r2SCAN+D3(BJ) run on cubic LaAlO₃, at 9 GPa finished: mean atomic volume = 10.4 A^3/atom [measured: LaAlO3 (Pm-3m) at ambient pressure: volume 11.08 Å³/atom (diffraction)]
SevenNet-0 (machine-learned potential) run on ZnSeO₄ in F-43m finished: mean atomic volume = 17.9 A^3/atom
DFT (PBEsol) run on AgHf₂Sb₃ in P-4m2 finished: mean atomic volume = 22.1 A^3/atom
DFT (PBE) run on ordered Zr₀.₂₅Ti₀.₇₅O₂ in P2 finished: mean atomic volume = 11.1 A^3/atom
DFT (PBEsol) run on spinel Sc₂MnSe₄ finished: mean atomic volume = 23.5 A^3/atom
PET-OMat-S (machine-learned potential) run on CuCo₅S₈ in F-43m, +1% biaxial strain in the (111) plane finished: mean atomic volume = 14.9 A^3/atom
RPBE run on Bi2RuFeO6 in R3 finished: mean atomic volume = 13.3 A^3/atom
r2SCAN meta-GGA run on TiSiC2 in P3m1 finished: mean atomic volume = 11.7 A^3/atom
DFT (PBE) run on ordered Sn₀.₂₅Ge₀.₁₂₅Si₀.₆₂₅ in Cm, -1% uniaxial strain along [100] finished: mean atomic volume = 24.3 A^3/atom
r2SCAN meta-GGA run on PdPt in P-3m1 finished: mean atomic volume = 15.2 A^3/atom
PBE+U run on Ba2Ca2MnF10 in C2/m finished: mean atomic volume = 16.4 A^3/atom
DFT (PBE) run on Cs₄SnS₄ in P-43m finished: mean atomic volume = 40.2 A^3/atom